First-principles data

| formula | symmetry | case | method | remark | result | measured |
|---|---|---|---|---|---|---|
| CaAg2 | Imma | - | optB86b-vdW | - | volume 22.6 Å³/atom | volume = 23.05 Å³/atom (diffraction) |
| BaO3 | Aea2 | - | hybrid DFT (HSE06) | - | mean electron effective mass 0.94 m_e | - |
| Ga2Se2Te | I41md | -1.5% biaxial strain in the (110) plane | DFT-PBEsol | - | lowest optical phonon at the zone centre (negative if imaginary) 38.42 cm⁻¹ | - |
| Tl2In3Cl2Br3 | Cm | - | DFT-PBEsol | doubtful | hole mass (harmonic mean over directions) 0.302 m_e | - |
| Ti3Co2Ir3 | P-62m | - | SG4 | doubtful | density of states within about 0.2 eV of the Fermi level 0.950 states/eV per atom | - |
| FeB-type TiSi | Pnma | - | PBEsol+DMFT | - | largest lasting moment of a d shell in the paramagnet 0.019 μB; largest instantaneous moment of a d shell 1.638 μB; mass enhancement of the quasiparticles 1.135 | - |
| TiVW | P3m1 | - | DFT-PBEsol | without LO-TO splitting | highest zone-center phonon frequency 227 cm-1 | - |
| GaO | Imm2 | - | r²SCAN+D3(BJ)-ATM | - | volume 15.1 Å³/atom | - |
| AlSnSe3 | P-31m | - | r²SCAN+rVV10 | doubtful | hole mass (harmonic mean over directions) 0.726 m_e | - |
| Ga3Al2N3As2 | R3m | - | HISS | - | density of states within about 0.2 eV of the Fermi level 0.061 states/eV per atom | - |
| ScAs3Te6 | R3m | - | r²SCAN+D3(BJ) | - | volume 28.4 Å³/atom | - |
| YLaAl2O6 | R-3 | - | HSE06+BSE | - | refractive index at 589 nm with excitons 1.914 | - |
| Sr3Ca3Pt3Ag2Au | C2 | -1.2% biaxial strain in the (100) plane | PET-OMat-S (machine-learned potential) | - | lowest optical phonon at the zone centre (negative if imaginary) 47.59 cm⁻¹ | - |
| Cu2ScAlSe4 | I-42m | under biaxial strain of +1.5% in the (001) plane | DFT (r2SCAN) | - | strain normal to the (001) plane -2.176 % | - |
| Ba2NiAgAs2 | P-6m2 | - | hybrid DFT (HSE06) | - | density of states within about 0.2 eV of the Fermi level 0.242 states/eV per atom | - |
| CdZn2In2O6 | R3m | under biaxial strain of +3% in the (11-20) plane | SevenNet-0 (machine-learned potential) | without LO-TO splitting | highest zone-center phonon frequency 631 cm-1 | - |
| TiTaGe2As2 | P4mm | - | PET-MAD-S 1.6 (machine-learned potential) | - | highest zone-centre vibration of the computed cell 286.5 cm⁻¹ | - |
| ordered CaS0.5Se0.5 | R-3m | +1.5% (0001) biaxial strain, out-of-plane dimension fixed | WC | - | calculated band gap 2.05 eV | - |
| ordered BeHgS0.5Te1.5 | Pmm2 | under biaxial strain of -1% in the (001) plane | r²SCAN0 | - | calculated band gap 1.87 eV | - |
| Ta3Co2Cu | P-3m1 | - | PET-OMat-S (machine-learned potential) | - | bulk modulus 188 GPa | - |
| WRhCu2 | P4/mmm | - | SCAN | - | formation energy 0.33 eV/atom | - |
| beta-HfMo2O8 | C2/c | uniaxial strain ∥ [100]: -3% | PET-OMat-S (machine-learned potential) | - | lowest optical phonon at the zone centre (negative if imaginary) 81.93 cm⁻¹ | - |
| Li4AgCl5 | R-3m | - | DFT-PBEsol | - | calculated smallest direct gap 3.385 eV | - |
| MoAgNi2 | Pmm2 | - | mTASK | - | density of states within about 0.2 eV of the Fermi level 0.965 states/eV per atom; mean Fermi velocity 2.834 10⁵ m/s | - |
| RuB2 | Pmmn | - | DFT (r2SCAN) | - | formation energy -0.31 eV/atom | - |
| MgAgAs | P4/nmm | - | DFT-PBEsol | - | calculated band gap 0.00 eV | - |
| K3RbAg2Bi2 | Pm | - | DFT (r2SCAN) | - | calculated smallest direct gap 1.303 eV | - |
| ZnCd2Ge3As6 | C2 | - | DFT-PBEsol | - | density of states within about 0.4 eV of the Fermi level 0.179 states/eV per atom; shear modulus (Hill average) 26.11 GPa; Young's modulus (Hill average) 68.67 GPa; highest zone-centre vibration of the computed cell 266.5 cm⁻¹; energy of mixing from ZnGeAs2 and CdGeAs2 in the P-4m2 structure 5.902 meV/atom; Poisson's ratio (Hill average) 0.315 | - |
| La3Pt6CuAu2 | C2/m | - | DFT-PBEsol | - | volume 18.5 Å³/atom | - |
| TlO3Cl | R3m | - | DFT-PBEsol | - | lowest optical phonon at the zone centre (negative if imaginary) 56.89 cm⁻¹; mean electronic relative permittivity 3.463; long-wavelength refractive index (mean over directions) 1.861; birefringence (extraordinary less ordinary index) -0.159 | - |
| HfMoS3Te | P3m1 | - | r²SCAN+D3(BJ) | - | lowest optical phonon at the zone centre (negative if imaginary) 22.56 cm⁻¹ | - |
| Ta4Cr3 | I4/mmm | in the unit cell of Ta4Mo3 | MS-PBEl | - | density of states within about 0.2 eV of the Fermi level 1.358 states/eV per atom | - |